DFT results

With DD-RSH-CAM, we obtain for beta-PbO (space group Pbcm) (-1% uniaxial strain along [010]) a calculated E_g of 3.23 eV. Experiment gives unstrained PbO (orthorhombic, Pbcm) a band gap of 2.67 eV (300 K, indirect). With r2SCAN, we obtain for ScAlBr6 (space group #225) a calculated E_g of 1.90 eV. With LDA, we obtain for POCl3 (space group Pmn21) a calculated E_g of 4.64 eV. With rVV10, we obtain for C5H3Cl2HgI2Bi (space group C2/c) a calculated E_g of 1.28 eV. Calculations on ordered Fr2PdSb0.25P0.75 (space group #44) with r2SCAN yield a calculated E_g of 0.00 eV. Calculations on AgAuS (space group C2/c) with r2SCAN+D4 yield a calculated E_g of 0.49 eV. Calculations on Ti3Sn (space group #221) (+1.6% biaxial strain in (001), no Poisson relaxation) with PBEsol yield a calculated E_g of 0.00 eV. With PBEsol, we obtain for Ti7Fe4Co2 (space group #12) (at a pressure of 6 GPa) a calculated E_g of 0.00 eV. With evGW@r2SCAN, we obtain for C3H12BN (space group #160) (at a pressure of 3 GPa) a calculated E_g of 10.77 eV. With r2SCAN, we obtain for Mg2YSbO6 (space group #146) (strained +3.6% in shear between [0001] and [1-100]) a calculated E_g of 4.16 eV. Calculations on Ne (space group #194) with HSE06+D3 yield a calculated E_g of 14.68 eV. Measurements on Ne (Fm-3m) find an optical gap of 17.59 eV (n=1 exciton in vacuum-ultraviolet absorption). Calculations on SnGeCSi5 (space group #16) with TASK yield a calculated E_g of 0.00 eV. Calculations on ordered HfS0.5Se0.5Te (space group #25) with BEEF-vdW yield a calculated E_g of 0.00 eV. With LDA, we obtain for CoPd4Zn (space group #123) (at a pressure of 6 GPa) a calculated E_g of 0.00 eV. Calculations on CSe2 (space group #60) with vdW-DF2 yield a calculated E_g of 2.05 eV. Calculations on NaLiVF6 (space group P312) with HSE06 yield a calculated E_g of 0.00 eV. With HISS, we obtain for MnCoGe (space group #194) a calculated E_g of 0.00 eV. Calculations on Cu2CdSnTe4 (space group #121) with r2SCAN yield a calculated E_g of 0.16 eV. Calculations on C3Si (space group #51) (+3% (001) biaxial strain) with HSE06 yield a calculated E_g of 1.66 eV. Calculations on CaGe4O9 (space group #5) (+0.5% (010) biaxial strain) with r2SCAN yield a calculated E_g of 3.85 eV. With optB88-vdW, we obtain for URhAl (space group #189) (uniaxial strain ε = +0.75% along [0001]) a calculated E_g of 0.00 eV. When unstrained URhAl (P-62m) is measured, the band gap is 0 eV (a metal, no gap). Calculations on Mn2CuGa (space group #123) with MS-B86bl yield a calculated E_g of 0.00 eV. With HSE06, we obtain for Mn3PO7 (space group #160) (remark: doubtful) a calculated E_g of 0.46 eV. With HSE06, we obtain for La4Ga2O (space group #139) a calculated E_g of 0.00 eV.